Computed values

crystal; symmetry; case; functional; remark; result; experiment
Pd3Mn; Pm-3m; on the lattice of Ni3Mn; LDA; -; "mean density of states in a window of roughly ±0.2 eV centred on EF 0.983 states/eV per atom; spin polarization near the Fermi level 50.10 %; largest local magnetic moment (spin contribution) 3.022 μB"; unstrained Pd3Mn (I4/mmm): ordered moment 4 μB (powder, for Mn, neutron diffraction)
LiCu; R-3m; -; PBEsol; -; "mean density of states in a window of roughly ±0.2 eV centred on EF 0.339 states/eV per atom; avg. Fermi velocity vF 8.883 10⁵ m/s"; -
ZrTiSnTe6; -; sheet; PBEsol; -; mean density of states in a window of roughly ±0.2 eV centred on EF 0.436 states/eV per atom; -
PdCoOS; No. 160; biaxially strained by +2% in the (11-20) plane, cell otherwise fixed; PBE; doubtful; mean density of states in a window of roughly ±0.2 eV centred on EF 0.454 states/eV per atom; -
Cu; Fm-3m; -0.8% uniaxial strain along [110]; LDA; -; "mean density of states in a window of roughly ±0.2 eV centred on EF 0.298 states/eV per atom; avg. Fermi velocity vF 10.87 10⁵ m/s"; -
TaN (tantalum mononitride); No. 186; at a pressure of 8 GPa; PBE; -; mean density of states in a window of roughly ±0.2 eV centred on EF 0.203 states/eV per atom; -
PtSeTe; No. 156; -; PBE; -; "mean density of states in a window of roughly ±0.2 eV centred on EF 0.335 states/eV per atom; avg. Fermi velocity vF 5.212 10⁵ m/s"; -
Nb3Mo2N5; No. 12; lattice parameters set to Nb3Cr2N5 values; PBE; -; mean density of states in a window of roughly ±0.2 eV centred on EF 0.487 states/eV per atom; -
Al4AsPN2; P-42m; -; PBE+D3(BJ); -; mean density of states in a window of roughly ±0.2 eV centred on EF 0.154 states/eV per atom; -
PdAu; No. 221; -; r2SCAN; -; "mean density of states in a window of roughly ±0.2 eV centred on EF 0.591 states/eV per atom; avg. Fermi velocity vF 5.076 10⁵ m/s; modulus of rigidity (Hill average) 32.90 GPa; aggregate Young's modulus Y (VRH) 92.51 GPa; elastic stiffness c11 171.3 GPa; elastic stiffness c12 160.2 GPa"; -
TiMoS2Te2; No. 187; (0001) in-plane biaxial strain of +1.5%; r2SCAN; -; mean density of states in a window of roughly ±0.2 eV centred on EF 0.648 states/eV per atom; -
Mn2Fe4CdSn; No. 166; -; TPSS; -; "mean density of states in a window of roughly ±0.2 eV centred on EF 1.189 states/eV per atom; spin polarization near the Fermi level -42.65 %; largest local magnetic moment (spin contribution) 2.649 μB"; -